## WC-type vanadium carbide
r2SCAN results
elastic constant C12: 156.7 GPa
elastic constant C13: 148.0 GPa
elastic constant C33: 725.5 GPa
elastic constant C44: 121.7 GPa
largest spin moment on one atom: 0.789 μB
Poisson's ratio (Hill average): 0.265
experiment: VC (Fm-3m): Poisson's ratio 0.22 (298 K)

## full-Heusler Co2FeGe
PBEsol results
elastic constant C12: 190.2 GPa
elastic constant C44: 124.2 GPa
largest spin moment on one atom: 2.752 μB
Poisson's ratio (Hill average): 0.348
longitudinal speed of sound in a polycrystal: 5.795 km/s
transverse speed of sound in a polycrystal: 2.795 km/s

## MnPd2Ni [P4/mmm, tetragonal]
PBEsol results
remark: not the ground state
elastic constant C12: 89.66 GPa
elastic constant C13: 163.9 GPa
elastic constant C33: 210.3 GPa
elastic constant C44: 99.34 GPa
largest spin moment on one atom: 3.736 μB
orbital moment of the most magnetic element: 0.013 μB

## FeB2 [P6/mmm]
PBEsol results
elastic constant C12: 235.9 GPa
elastic constant C13: 226.0 GPa
elastic constant C33: 341.0 GPa
elastic constant C44: 145.6 GPa
largest spin moment on one atom: 0.595 μB
Poisson's ratio (Hill average): 0.298

## Co3Bi [I4/mmm]
PBEsol results
elastic constant C12: 143.6 GPa
elastic constant C13: 148.4 GPa
elastic constant C33: 210.0 GPa
elastic constant C44: 73.34 GPa
largest spin moment on one atom: 1.247 μB
Poisson's ratio (Hill average): 0.344

## Fe2In [P-3m1, trigonal], on the lattice of Fe2Al
r2SCAN results
elastic constant C12: 212.2 GPa
elastic constant C13: 160.7 GPa
elastic constant C33: 540.7 GPa
elastic constant C44: 92.62 GPa
largest spin moment on one atom: 2.546 μB
Poisson's ratio (Hill average): 0.343

## FeCoIn [I4mm, tetragonal]
LDA results
elastic constant C12: 126.8 GPa
elastic constant C13: 149.9 GPa
elastic constant C33: 188.6 GPa
elastic constant C44: 97.66 GPa
largest spin moment on one atom: 2.343 μB
magnetocrystalline anisotropy (positive for an easy axis): -0.042 meV/atom

## trichromium silicide (Cr3Si) [Fm-3m, cubic]
LDA results
elastic constant C12: 220.9 GPa
elastic constant C44: 139.9 GPa
largest spin moment on one atom: 0.490 μB
Poisson's ratio (Hill average): 0.335
longitudinal speed of sound in a polycrystal: 7.385 km/s
transverse speed of sound in a polycrystal: 3.680 km/s
experiment: Cr3Si (Pm-3n): Poisson's ratio 0.286

## MnIn2 [P4/mmm, tetragonal]
optPBE-vdW results
elastic constant C12: 7.56 GPa
elastic constant C13: 29.29 GPa
elastic constant C33: 146.6 GPa
elastic constant C44: 28.40 GPa
largest spin moment on one atom: 2.507 μB
Poisson's ratio (Hill average): 0.242

## MoFeIrGe [F-43m, cubic]
r2SCAN results
remark: not the ground state
elastic constant C12: 190.2 GPa
elastic constant C44: 92.93 GPa
largest spin moment on one atom: 2.965 μB
Poisson's ratio (Hill average): 0.343
longitudinal speed of sound in a polycrystal: 5.278 km/s
transverse speed of sound in a polycrystal: 2.579 km/s

## InFeIr2 [Fm-3m, cubic], on the lattice of MgFeIr2
PBEsol results
elastic constant C12: 319.0 GPa
elastic constant C44: 146.0 GPa
largest spin moment on one atom: 3.046 μB
Poisson's ratio (Hill average): 0.394

## Ag4InBi [F-43m, cubic]
HSE06 results
elastic constant C12: 61.04 GPa

## CrMn2Co [Fm-3m, cubic]
PBEsol results
remark: doubtful
elastic constant C12: 134.3 GPa
elastic constant C44: 131.2 GPa
largest spin moment on one atom: 2.339 μB
Poisson's ratio (Hill average): 0.256

## TiCoPtZn [F-43m]
GAM results
remark: not the ground state
elastic constant C12: 119.7 GPa
elastic constant C44: 113.5 GPa
largest spin moment on one atom: 1.298 μB
Poisson's ratio (Hill average): 0.282
longitudinal speed of sound in a polycrystal: 4.771 km/s
transverse speed of sound in a polycrystal: 2.630 km/s

## ScMnNS [P4/mmm, tetragonal]
PBEsol results
elastic constant C12: 81.33 GPa
elastic constant C13: 38.38 GPa
elastic constant C33: 229.2 GPa
elastic constant C44: 56.44 GPa
largest spin moment on one atom: 3.374 μB
Poisson's ratio (Hill average): 0.217

## VAg3 [I4/mmm, tetragonal]
PBEsol results
remark: not the ground state
elastic constant C12: 100.9 GPa
elastic constant C13: 100.5 GPa
elastic constant C33: 144.9 GPa
elastic constant C44: 66.26 GPa
largest spin moment on one atom: 2.393 μB
Poisson's ratio (Hill average): 0.339

## γ′-trinickel aluminide
r2SCAN results
elastic constant C12: 165.1 GPa
elastic constant C44: 150.6 GPa
largest spin moment on one atom: 0.328 μB
Poisson's ratio (Hill average): 0.287
longitudinal speed of sound in a polycrystal: 6.592 km/s
transverse speed of sound in a polycrystal: 3.603 km/s
experiment: C12 149 GPa (L1_2, extrapolated to 0 K), C44 125 GPa (quoted from Yoo), ordered moment 0.075 μB (cubic Cu3Au type (L1_2), for Ni, magnetisation), Poisson's ratio 0.305 (cubic L12, ceramic, 300 K)

## MnCo2Ni [P4/mmm, tetragonal]
PBEsol results
elastic constant C12: 181.1 GPa
elastic constant C13: 187.0 GPa
elastic constant C33: 328.0 GPa
elastic constant C44: 191.3 GPa
largest spin moment on one atom: 2.109 μB
Poisson's ratio (Hill average): 0.263